monoclinic Hg2Zn2SeTe3 (Cm) | sX-LDA | calculated band gap: 0.20 eV
hexagonal silicon(IV) oxide (SiO2) (P6322), -3% axial strain along [1-100] at fixed cross-section | DFT-PBEsol | calculated band gap: 5.53 eV; vs experiment: unstrained SiO2 (amorphous, fused silica): band gap 9.0 eV (298 K)
monoclinic bismuth disulfide (BiS2) (C2/m), -0.8% [001] uniaxial strain | HSE06+D3(BJ) | calculated band gap: 1.68 eV; vs experiment: BiS2 (monoclinic high-pressure phase, C2/m): band gap 1.1 eV (powder, UV-Vis-NIR spectroscopy)
monoclinic CaBaGeS4 (P21/m), -3% [100] uniaxial strain | DFT-PBEsol | calculated band gap: 2.28 eV
cubic AlRuCaBaO6 (F-43m) | DFT-HSE06 (remark: not the ground state) | calculated band gap: 1.83 eV
rhombohedral disodium hexachloropalladate (Na2PdCl6) (R-3) | MN12-SX | calculated band gap: 2.70 eV
monoclinic TiZrS3Se (Cm) | rev-vdW-DF2 | calculated band gap: 0.00 eV
tetragonal GaFe5Ti4 (P4/mmm) | MS1 | calculated band gap: 0.00 eV
triclinic C3H7AsO2 (P-1) | MGGAC | calculated band gap: 4.97 eV
hexagonal CuHf6Te2 (P-62m) | DFT-HSE06 | calculated band gap: 0.00 eV
orthorhombic sodium aurate (NaAuO2) (Cmcm), +3% [010] uniaxial strain | HSE06@PBE | calculated band gap: 2.88 eV
hexagonal BiAuMg (P63/mmc) | DFT-HSE06 | calculated band gap: 0.00 eV